Calculated properties

Formula, Symmetry, Case, observed, Functional, Theoretical band gap [eV]
CdZn5Se6, P-4m2, -, "CdZn5Se6 (alloy, F-43m): band gap 2.43 eV (295 K, free-exciton photoluminescence)", evGW0@r2SCAN, 2.4
Sr4ZrPb3O12, P-1, -0.8% isotropic strain within the (010) plane, -, hybrid DFT (HSE06), 2.4
GaB4As4Sb, Imm2, -, -, HISS, 1.0
Be3ZnSe4, P-43m, at 10 gigapascals, -, hybrid DFT (HSE06), 3.4
B2NSb, R3m, -, -, DFT (PBEsol), 0.0
RbGaTe2, I4/mcm, -, -, DFT-LDA, 0.6
AlB5P5As, Pm, +2% uniaxial strain along [010], -, HISS, 1.0
TaW2MoAs4, Pmm2, -, -, hybrid DFT (HSE06), 0.0